Compound  Space group  System  experiment  Functional  Result
triclinic copper tungstate  P1̄, triclinic  -  optical gap = 2.3 eV (from a fit that assumes an indirect gap, at room temperature, by optical absorption, on a single crystal)  r²SCAN+U  theoretical least direct gap 2.24 eV; theoretical band gap with spin-orbit coupling 2.12 eV
Zn₇BeFe₄P₈O₃₂  P1, triclinic  -  -  r²SCAN+U  volume 11.9 Å³/atom
Th₃AsN₃  R3̄, rhombohedral  -  -  DFT (r2SCAN)  magnetic moment 0.00 μB/atom
Ti3SiN  Cmcm  -  -  DFT (r2SCAN)  shear modulus 119 GPa; Young's modulus 295 GPa
neodymium niobate  C2/c, monoclinic  -  -  DFT (r2SCAN)  density 6.22 g/cm³; energy above competing phases -94 meV/atom
Ni₂NaO₄  Pc, monoclinic  -  -  DFT (r2SCAN)  formation energy -1.26 eV/atom
CoTl₂F₄  I4/mmm, tetragonal  -  -  DFT (r2SCAN)  density 7.69 g/cm³; energy above competing phases -4 meV/atom; cohesive energy 3.84 eV/atom
ZnPt₂Nb  P4/mmm, tetragonal  neutral vacancy on the Zn sublattice (V_{Zn})  -  DFT (r2SCAN)  change of the net moment by a vacancy 0.00 μB
SnPd₆Y₂  P3̄m1, trigonal  -  -  r²SCAN+rVV10  bulk modulus 134 GPa
FeMn₇  Im3̄m, cubic  -  -  DFT (r2SCAN)  shear modulus 59 GPa; Young's modulus 147 GPa
wurtzite cadmium telluride  P6₃mc, hexagonal  -  CdTe (P63mc): band gap = 1.47 eV (film, UV-Vis absorption)  hybrid DFT (HSE06)  theoretical band gap 1.61 eV
β-silicon nitride  -  (112̄0) slab  Si3N4 (amorphous): electron affinity = 2.1 eV  G0W0@r²SCAN, with the vacuum from r²SCAN  electron affinity by G0W0 at the most stable face 0.63 eV; ionisation energy by G0W0 at the most stable face 7.38 eV
InMg₄  I4/m, tetragonal  (121) slab  -  RPBE  adsorption energy of H by RPBE -0.01 eV
ZnHfN2  P3m1  element: N, hole: whole  -  r²SCAN, with a whole hole  first inflection of the N K edge with a whole hole 397.7 eV; first peak of the N K edge with a whole hole 399.9 eV; cross-section at the first peak of the N K edge with a whole hole 1.521 Mb; tallest peak of the N K edge with a whole hole 404.4 eV
MnBe8Si7As12P4  P1  -  -  DFT (r2SCAN)  volume 18.4 Å³/atom
Pd₃DyCa₂  Cmmm, orthorhombic  -  -  DFT (r2SCAN)  volume 21.5 Å³/atom